| crystal | space group | case | experimental value | method | remark | result |
|---|---|---|---|---|---|---|
| Sc4HfN4 | #166 | - | - | GGA-PBEsol | - | formation energy -1.86 eV per atom |
| InGa5P3As3 | #25 | substitutional Sn impurity at the As site (Sn_As) (site 1 of 2), substituted fraction x = 1/6 | - | HSE06 | - | computed widest gap near the Fermi level 0.309 eV; computed gap between filled and empty levels 0.000 eV |
| Y2Pd5SiGe | #99 | - | - | HSE06 | doubtful: it includes the strain energy of another functional's geometry | formation energy -1.08 eV per atom |
| SrMg4AgZn2 | #166 | - | - | GGA-PBEsol | - | lattice constant a 4.645 Å; lattice constant c 28.76 Å |
| BaMg3La2 | #123 | neutral O interstitial (O_i), calculated in a cell of 24 atoms | - | optB88-vdW | - | density of states within about 0.4 eV of the Fermi level 0.964 states/eV per atom |
| NbNi3 | #166 | (0001) surface plane, slab thickness = 6.4 Å | - | HSE12 | - | computed band gap 0.00 eV |
| RuCu2Al6 | #164 | - | - | PET-MAD-S 1.6 (machine-learned potential) | without LO-TO splitting | highest zone-center phonon 315 cm⁻¹ |
| TiV3N4 | #221 | - | - | GGA-PBEsol | - | formation energy -1.38 eV per atom |
| TiVO4 | #11 | - | - | GGA-PBEsol | - | largest spin moment on one atom 0.709 μB |
| Li3Ag2Cu | #38 | - | - | GGA-PBEsol | doubtful: the cell and its end members may not have kept one structure | energy of mixing from Ag5Cu and Li5Cu in the Amm2 structure -136.7 meV/atom |
| NaIO3 | #62 | (100) surface plane, slab thickness = 12.8 Å | - | HSE06 | - | mean distance to the nearest neighbour 1.917 Å; distance between the film's outermost nuclei 11.71 Å; shortest distance between two atoms 1.792 Å |
| BaMgBiF | P4/nmm | (100) surface, 7.0 Å film | bulk BaMgBiF (LaOAgS-type (1111) tetragonal, P4/nmm): band gap 0.9 eV (powder, diffuse reflectance) | HISS+SOC | - | computed band gap 0.85 eV |
| Hf3WC4 | #12 | (010) surface plane, slab thickness = 8.0 Å | - | HSE06 | - | computed band gap 0.00 eV |
| SnCoGe | #216 | (110) surface plane, slab thickness = 6.2 Å | - | HSEsol | - | density of states within about 0.2 eV of the Fermi level 0.416 states/eV per atom |
| SrCu2O3 | #65 | substitutional Bi impurity at the Sr site (Bi_Sr), substituted fraction x = 1/6 | - | r²SCAN | - | density of states within about 0.4 eV of the Fermi level 0.311 states/eV per atom |
| YPd6Ga4 | P-6m2 | neutral Y-on-Pd antisite (4-fold site), 33-atom cell, from the pure elements | - | r²SCAN+SOC | doubtful: it includes the strain energy of another functional's geometry | formation energy 1.53 eV |